Simulation summary

compound & symmetry & case & functional & remark & result & experiment \\
\hline
Li2CdI4 & P-42m & +2.4% biaxial strain in the (001) plane & r2SCAN & - & lattice constant a 6.604 Å; unit-cell edge length c 6.062 Å; ρ$_{calc}$ 3.982 g/cm³; mean nearest-neighbour distance 2.793 Å; minimum distance from I to its nearest neighbors 2.788 Å; d$_{max}$ from I to its first coordination shell 2.821 Å & - \\
CdIn2SnAs4 & I-42m & - & rev-vdW-DF2 & - & bulk modulus K 48 GPa & - \\
BaLuO$_{6}$I & P312, no. 149 & biaxial ε$_{∥}$ = +3%, (0001) plane & MACE-MPA-0 (machine-learned potential) & - & strain-induced change in total energy 18.58 meV atom⁻¹; mean biaxial stress (tension positive) 5.594 GPa & - \\
Pt2AuCu5 & I4/mmm & - & SOGGA & - & formation energy from the elements -0.09 eV per atom & - \\
InGa$_{2}$Sb$_{3}$ & P6$_{3}$mc, no. 186 & - & N12 & - & formation energy from the elements -0.08 eV per atom & - \\
3R-MoSe2 & R3m & -2% uniaxial strain along [11-20] & rVV10 & without LO-TO splitting & highest optical phonon frequency at Γ 330 cm^-1 & MoSe2 (2H, P63/mmc): highest zone-centre phonon 353 cm⁻¹ (few layers, film, 2 layers, 300 K, confocal Raman) \\
BaCaO2 & P4/mmm & - & vdW-DF-cx & - & calculated smallest direct gap 2.026 eV & - \\
Sc$_{2}$Ag$_{3}$ & I4/mmm, no. 139 & at a pressure of 5 GPa & r2SCAN & - & N(E) within ~0.2 eV of E$_{F}$ 0.596 states/eV per atom & - \\